Simulation summary

PBE run on sodium oxide Na₂O in #224 finished: volume per atom = 22 Å³/atom; vs experimental value: Na2O (Fm-3m): volume 14.25 Å³/atom (diffraction)
rev-vdW-DF2 run on CaInNH2 in P-6m2, at 1 GPa finished: lattice parameter a = 3.522 angstrom, cell length c = 8.772 angstrom, ρ_calc = 3.011 g/cc, average nearest-neighbor distance = 2.187 angstrom, minimum distance from Ca to its nearest neighbors = 2.329 angstrom, maximum first-shell bond length around calcium = 2.329 angstrom